Crystal; Symmetry; System; Theory; Remark; Result; measured
MoCuO4; Cmmm; -; PBEsol+SOC; -; magnetic moment per atom 0.1 Bohr magnetons per atom; -
rock-salt neptunium monophosphide; -; -; r2SCAN; -; mean atomic volume 23 Å³ per atom; -
ScMnF5; C2/c; -; PBEsol; -; lowest q = 0 optical phonon frequency ν_opt (minus sign if imaginary) 14.44 1/cm; -
Au1 Cl2 Li1; R-3m; -; rVV10; -; calculated E_gap 2.8 eV; -
Cl6 Mg2 Mn1; C2/m; without spin polarization; rev-vdW-DF2; -; mean atomic volume 21 Å³ per atom; -
ZrNbFe2P2; Pmn21; -; HSE06; -; mean atomic volume 13 Å³ per atom; -
Br2 O2 Pb3; C2/m; -; MACE-MPA-0 (machine-learned potential); -; ΔHf -1.1 eV per atom; Br2 O2 Pb3 (Pnma): formation enthalpy -738.06 kJ/mol, or -1.0928 eV/atom
Ge2 S6 Se4 Sn3; P3m1; -; HSE06+D3(BJ); -; calculated minimum direct band gap 1.446 eV; -
Mg1 S1 Se2 Te3 Zn5; Pm; -; TASK; -; me* 0.20 m0; -
PtCuNi; P3m1; -; r2SCAN+rVV10; doubtful: it includes the strain energy of another functional's geometry; ΔHf 0.1 eV per atom; -
Nb3WAl2C2; P3m1; -; PBEsol; -; lowest q = 0 optical phonon frequency ν_opt (minus sign if imaginary) 77.35 1/cm; -
chloranil (C₆Cl₄O₂); -; +4.5% biaxial strain in (001), no Poisson relaxation; rVV10; -; calculated minimum direct band gap 1.432 eV; -
Cl6 Cs2 Th1; Fm-3m; -; PET-OMat-S+D3(BJ) (machine-learned potential); -; mean atomic volume 35 Å³ per atom; Cl6 Cs2 Th1 (P-3m1): volume 33.68 Å³/atom (diffraction)
NiAs-type niobium monosulfide; P6₃/mmc; under uniaxial strain of -3% in the [1-100] direction; r2SCAN; -; mean atomic volume 15 Å³ per atom; unstrained NbS (P63/mmc): volume 15.42 Å³/atom (diffraction)
Hg6 Pb2 S1 Se4 Te3; Fmm2; -; PET-OMat-S (machine-learned potential); without LO-TO splitting; highest Γ-point phonon frequency 210 1/cm; -
Pb4 S1 Sn1 Te4; R-3m; -; PET-OMAD-S (machine-learned potential); -; ΔHf -0.4 eV per atom; -